Computed values

According to DFT-PBEsol, Si5GeN8 (Pm) has a ΔH$_f$ of -1.1 eV atom⁻¹.
At the DFT (LDA) level, SnSiO$_4$ (#65) (+0.5% biaxial strain in the (001) plane) shows a strain energy per atom of 0.656 meV atom⁻¹ and a mean in-plane stress (negative in compression) of 2.180 GPa.
At the SevenNet-l3i5 (machine-learned potential) level, cubic perovskite SrTiO$_3$ (+1.5% uniaxial strain along [111], other dimensions held) (remark: without LO-TO splitting) shows a maximum zone-center phonon frequency (no LO-TO splitting) of 500 cm⁻¹. In the lab, unstrained SrTiO3 (cubic perovskite, Pm-3m) shows a highest zone-centre phonon of 546 cm⁻¹ (earlier experimental reports).
According to SevenNet-l3i5 (machine-learned potential), Th (#229) has an energy relative to fcc of 76.71 meV atom⁻¹.